Calculated properties

formula	space group	method	result	experiment
B2 NaCl	Pm-3m	DFT-HSE06	computed smallest direct band-gap energy E<sub>g</sub>,dir 5.99 eV	NaCl (Fm-3m): band gap = 8.6 eV (298 K)
CrI<sub>2</sub>	Pnnm	r2SCAN+U+rVV10	highest magnetic moment on any atom 3.76 Bohr magnetons; μ<sub>0M</sub> 0.46 T; energy gain of the FM state over the most stable alternative spin configuration 20.3 meV per magnetic atom	CrI2 (Cmc21): ordered moment = 2.95 μB (for Cr, 8 K, time-of-flight neutron powder diffraction)
TiFe3	Pm-3m	DFT-r2SCAN	highest magnetic moment on any atom 2.49 Bohr magnetons; μ<sub>0M</sub> 1.35 T; magnitude of the spin polarisation P at the Fermi energy 93 %	-
CeCrOsO6	Pna21	r2SCAN+U	ρ<sub>calc</sub> 7.60 g cm⁻³	-
LaNi<sub>2</sub>H<sub>6</sub>	P6/mmm	DFT-r2SCAN	ρ<sub>calc</sub> 5.79 g cm⁻³; cohesive energy (E<sub>coh</sub>) 3.49 eV atom⁻¹; N(E<sub>F</sub>) 0.094 per eV per atom	-
CsCaGeSe3	P-31m	DFT-PBE	E<sub>f</sub> -1.17 eV atom⁻¹	-
Hf<sub>2</sub>Mo<sub>3</sub>Os	P6<sub>3</sub>/mmc	DFT-r2SCAN	modulus of rigidity (G) 72 GPa; modulus of elasticity 195 GPa	-
Na<sub>2</sub>ZnCl<sub>4</sub>	Pnma	r2SCAN+rVV10	ρ<sub>calc</sub> 2.48 g cm⁻³; decomposition energy ΔE<sub>d</sub> (compound minus competing phases) -12 meV/atom; cohesive energy (E<sub>coh</sub>) 3.16 eV atom⁻¹	-
CaLuMn<sub>4</sub>Si<sub>4</sub>	P4/mmm	DFT-r2SCAN	cell volume per atom 16.7 Å³/atom	-
KNiAs	P6<sub>3</sub>/mmc	r2SCAN+rVV10	cell volume per atom 23.1 Å³/atom	-
KLiZnS2	I-4m2	G₀W₀@r2SCAN	computed minimum direct gap minus fundamental gap from G0W0, excluding exciton binding 0.05 eV	-
CuNi<sub>4</sub>O<sub>5</sub>	I4/m	r2SCAN+U	highest magnetic moment on any atom 1.65 Bohr magnetons; μ<sub>0M</sub> 0.00 T; energy gain of the FM state over the most stable alternative spin configuration -79 meV per magnetic atom	-
Ruddlesden–Popper Cs<sub>2</sub>SnI<sub>2</sub>Cl<sub>2</sub>	-	DFT-r2SCAN	high-frequency dielectric constant ε<sub>∞</sub> (r2SCAN) 4.09	-
LiAc(SO<sub>4</sub>)<sub>2</sub>	P-3m1	DFT-HSE06	computed smallest direct band-gap energy E<sub>g</sub>,dir 7.35 eV	-
KAgC<sub>2</sub>O<sub>5</sub>	P1	DFT-r2SCAN	E<sub>f</sub> -1.34 eV atom⁻¹	-
Fe<sub>2</sub>Pd<sub>3</sub>Pt<sub>3</sub>	Pmmm	DFT-PBE	ρ<sub>calc</sub> 14.29 g cm⁻³; decomposition energy ΔE<sub>d</sub> (compound minus competing phases) 3 meV/atom; cohesive energy (E<sub>coh</sub>) 4.86 eV atom⁻¹; N(E<sub>F</sub>) 0.99 per eV per atom	-
CsPaF<sub>6</sub>	R-3	DFT-PBEsol	computed smallest direct band-gap energy E<sub>g</sub>,dir 4.57 eV	-
MnWI<sub>5</sub>	C222<sub>1</sub>	r2SCAN+U+rVV10	ρ<sub>calc</sub> 5.54 g cm⁻³	-
K<sub>3</sub>Mn<sub>2</sub>SbO<sub>6</sub>	C2/m	r2SCAN+U	highest magnetic moment on any atom 4.30 Bohr magnetons; μ<sub>0M</sub> 0.00 T; energy gain of the FM state over the most stable alternative spin configuration -12.2 meV per magnetic atom	-
CsLaS<sub>2</sub>	R-3m	DFT-r2SCAN	computed smallest direct band-gap energy E<sub>g</sub>,dir 3.02 eV	-
Rb<sub>3</sub>AuBrF<sub>3</sub>	P3m1	DFT-r2SCAN	E<sub>f</sub> -2.12 eV atom⁻¹	-
K<sub>2</sub>WCl<sub>4</sub>	P4/mmm	r2SCAN+U	total magnetic moment per atom 0.00 μB/atom	-
TlLuO2	R-3m	r2SCAN+rVV10	cell volume per atom 16.0 Å³/atom	-
matteuccite (NaHSO<sub>4</sub>·H<sub>2</sub>O)	-	DFT-r2SCAN	total magnetic moment per atom 0.00 μB/atom	-
Rb<sub>2</sub>AuSb	Cmcm	r2SCAN+rVV10	cell volume per atom 36.5 Å³/atom	-
Cm<sub>2</sub>NiRu<sub>3</sub>	R-3m	DFT-r2SCAN	E<sub>f</sub> -0.25 eV atom⁻¹	-
BiF3	R-3	HSE06+D3	computed smallest direct band-gap energy E<sub>g</sub>,dir 6.35 eV; ρ<sub>calc</sub> 7.12 g cm⁻³; decomposition energy ΔE<sub>d</sub> (compound minus competing phases) 112 meV/atom	BiF3 (cubic, Fm-3m): density = 8.3 g/cm³ (298 K)
CaZnN	P4/nmm	DFT-r2SCAN	E<sub>f</sub> -0.60 eV atom⁻¹	-
LuFe<sub>4</sub>B	P6/mmm	DFT-r2SCAN	cell volume per atom 12.7 Å³/atom	-
MgHfO<sub>3</sub>	R32	PBE0	computed bandgap 7.15 eV	-
Cs<sub>2</sub>MgI<sub>4</sub>	Fd-3m	DFT-r2SCAN	cell volume per atom 54.2 Å³/atom	-
RbMg<sub>2</sub>Mn<sub>2</sub>As<sub>3</sub>	P4mm	r2SCAN+rVV10	ρ<sub>calc</sub> 4.06 g cm⁻³; decomposition energy ΔE<sub>d</sub> (compound minus competing phases) 24 meV/atom; cohesive energy (E<sub>coh</sub>) 3.23 eV atom⁻¹	-